Crystal & Symmetry & System & Theory & Result & expt. \\
\hline
Fe₃Rh₂Ga & P3̄m1, No. 164 & - & r2SCAN+rVV10 & largest plasma energy ħω_p along any direction 4.49 eV; difference in squared plasma frequency (majority spin minus minority spin) 13.5 eV² & - \\
LiTa(BO₃)₂ & R3̄, No. 148 & - & HSE06 & theoretical direct band gap 5.78 eV; theoretical SOC-corrected band gap 5.69 eV & - \\
In2GaAlP4 & I-4 & - & DD-RSH-CAM with spin-orbit coupling & theoretical E_gap 2.35 eV & Al0.25Ga0.25In0.5P (alloy, F-43m): band gap 2.25 eV (disordered alloy, at direct-indirect crossover composition) \\
KInCl₃F & P6₃22, No. 182 & - & r2SCAN & density 2.49 g/cm3; cohesive energy 3.33 eV atom⁻¹ & - \\
BaGaSbO & Pmn21 & carriers: holes & a thermal average over PBEsol's bands (fitted to HSE06's, with spin-orbit coupling) & hole conductivity effective mass (HSE06 bands) 0.311 m₀ & - \\
cubic barium zirconium oxide & Pm3̄m, No. 221 & - & HSE06+D3 & mean atomic volume 14.4 Å3/atom & volume 14.73 Å³/atom (diffraction) \\
BaHg2Tl2 & P4/nmm & - & PBEsol & mean atomic volume 29.8 Å3/atom & BaHg2Tl2 (P42/mnm): volume 28.95 Å³/atom (293 K, diffraction) \\
YMo₆Se₈ & R3̄, No. 148 & - & r2SCAN & solar-weighted absorptance of a planar surface 60 %; Q_LSP (−ε′/ε″) at 633 nm 0.00; optical reflectivity at a wavelength of 633 nm 44 %; visible light transmission (VLT) at 10 nm film thickness 28 %; polarised reflectance contrast ΔR at 633 nm 4 points; middle principal plasma frequency normalised by the highest 0.45 & - \\
RuAl2 & Fddd & - & r2SCAN & net spin moment 0.00 Bohr magnetons per atom & - \\
MgPt2ZnSn2 & P-4m2 & - & r2SCAN+rVV10 & net spin moment 0.00 Bohr magnetons per atom & - \\
silver antimony disulfide (AgSbS₂) & C2/c, No. 15 & - & r2SCAN & mean atomic volume 22.4 Å3/atom & AgSbS2 (Cc): volume 23.17 Å³/atom (diffraction) \\
RhPdH₄ & P4/mmm, No. 123 & - & r2SCAN & electronic density of states at the Fermi level N(EF) 0.20 per eV per atom & - \\